{"formula": "HfO4Sn", "sg": "Cmmm", "case": "+1.6% biaxial strain in the (001) plane", "xc": "GGA-PBE", "theoretical band-gap energy [eV]": 2.07}
{"formula": "YScAlN3", "sg": "P3m1", "case": "on the lattice of YScGaN3", "xc": "B3LYP", "theoretical band-gap energy [eV]": 1.95}
{"formula": "beta-N2SZr2", "experimental value": "N2SZr2 (P63/mmc): optical gap = 2.9 eV (film, nanostructure, 99 nm, ellipsometry)", "xc": "HSE03", "theoretical band-gap energy [eV]": 1.24}
{"formula": "AgTaO3 (silver tantalate)", "sg": "R-3c", "xc": "HSE06@PBE", "theoretical band-gap energy [eV]": 3.76}